Calculated properties

Q: What does r²SCAN+rVV10 give for monoclinic arsenic telluride?
A: The K_0 is 26 GPa.
As measured, it has a bulk modulus of 24 GPa (powder, high-pressure X-ray diffraction).

Task: estimate the r²SCAN+rVV10 result for Zn3BeTe4 (space group P-43m).
Answer: K_0 54 GPa

Task: estimate the r2SCAN meta-GGA result for CoSbS3 (space group R-3).
Answer: K_0 30 GPa

Task: estimate the r²SCAN+rVV10 result for Cs2GaAlTe4 (space group C2/c).
Answer: K_0 21 GPa